Calculated properties

The (110) surface of Co2GaAl (Fm-3m, cubic) (4.0 Å thin film) was studied in HSE06, where its DOS within ~0.2 eV of EF equals 0.253 states/eV per atom, its spin polarisation near the Fermi level equals 8.06 % and its largest on-site spin moment equals 1.728 μ_B.

Within PBEsol, the (001) surface of Ta4SiSe8 (F-43m, cubic) (10.3 Å thin film) is found to have a DOS within ~0.2 eV of EF of 0.343 states/eV per atom.

Al_Zn in YRuZn2 (I4/mmm, tetragonal) (1 of 16 replaced) was studied in r2SCAN, where its DOS within ~0.4 eV of EF equals 0.371 states/eV per atom.

CsKSiF2Br2Cl2 (F222, orthorhombic) was studied in HSE06, where its formation energy per atom equals -2.06 eV atom⁻¹.

The (110) surface of Hf2Co4Ga3 (C2/m, monoclinic) (11.1 Å thin film) was studied in HSE06, where its DOS within ~0.2 eV of EF equals 0.248 states/eV per atom, its spin polarisation near the Fermi level equals 27.57 % and its largest on-site spin moment equals 1.854 μ_B.

Within r2SCAN, a (110) film of HfPtNiIn (about 9 Å thick, with Sn for the outermost In) is found to have a work function of 4.31 eV.

The (101) surface of La6Sn3O2 (I4/mmm, tetragonal) (14.3 Å thin film) was studied in BEEF-vdW (remark: doubtful: it includes the strain energy of another functional's geometry), where its γ_surf equals 0.76 J/m².

Neutral F_i in Pt3SnSeS7 (Cm, monoclinic) (24-atom simulation cell, with respect to the elemental phases) was studied in r²SCAN+rVV10, where its E_f equals -0.67 eV.

Within HSE06, neutral V_Ni in Sc2IrNi3 (R-3m, rhombohedral) (24-atom simulation cell, with respect to the elemental phases) (remark: doubtful: it includes the strain energy of another functional's geometry) is found to have an E_f of 1.90 eV.

The (11-20) surface of BaVF6 (R-3m, rhombohedral) (3.7 Å thin film) was studied in HISS (remark: doubtful: it includes the strain energy of another functional's geometry), where its γ_surf equals 0.24 J/m².

The (110) surface of Sr2CaBN3 (P4/mmm, tetragonal) (7.8 Å thin film) was studied in r²SCAN+SOC (remark: doubtful: it includes the strain energy of another functional's geometry), where its γ_surf equals 0.57 J/m².

P_Se (site 2 of 6) in In3AlSe6 (Cm, monoclinic) (1 of 18 replaced) was studied in r²SCAN+rVV10, where its substitution energy E_sub equals 2.28 eV.

In experiments on UTi2O6 (C2/m), the formation enthalpy is -2978 kJ/mol (for the composition U₀.₉₇Ti₂.₀₃O₆, at 298 K, by oxide melt solution calorimetry). Within PBEsol, brannerite (UTi2O6) is found to have a formation energy per atom of -3.15 eV atom⁻¹.

B_C in monoclinic AgCNS (1 of 8 replaced) was studied in optB88-vdW (remark: doubtful: it includes the strain energy of another functional's geometry), where its substitution energy E_sub equals 0.38 eV.

ZrZnInAl (Pmmm, orthorhombic) was studied in r²SCAN+rVV10, where its DOS within ~0.4 eV of EF equals 0.255 states/eV per atom.

The (0001) surface of CmCl3 (P63/m, hexagonal) (6.2 Å thin film) was studied in HSE06, where its calculated energy band gap equals 4.68 eV.

Within HSE12s, the (110) surface of La2RhSn4 (Amm2) (6.5 Å film) is found to have a calculated energy band gap of 0.00 eV.

A sheet of In7GaSe8 (Cm) (1 layer) was studied in HSE06+D3(BJ) (remark: doubtful: it includes the strain energy of another functional's geometry), where its formation energy per atom equals -0.50 eV atom⁻¹.

Within SCAN+rVV10, neutral V_Pd (11-fold site) in PtPd5As (P4/mmm, tetragonal) (28-atom simulation cell, with respect to the elemental phases) (remark: doubtful: it includes the strain energy of another functional's geometry) is found to have an E_f of 1.35 eV.

Within r2SCAN, Cd2MgO3 (Cmc21, orthorhombic) is found to have a volume of 14.7 Å³ per atom.

The (100) surface of Sc2Cu2In (P4/mbm) (10.7 Å film) was studied in HSE06 (remark: doubtful: it includes the strain energy of another functional's geometry), where its γ_surf equals 1.52 J/m².

A (100)-oriented slab of Sr4Sb2N (thickness: approx. 10 Å, indexing: ordered cell, substitution: As for outermost Sb) was studied in AM05, where its DOS within ~0.2 eV of EF equals 1.049 states/eV per atom.

Within LDA, Sc2CrC2 (C2/m, monoclinic) is found to have a DOS within ~0.2 eV of EF of 0.650 states/eV per atom.

The (010) surface of Rb2NaMnO4 (P21/m) (8.9 Å film) was studied in HSE06, where its γ_surf equals 0.39 J/m².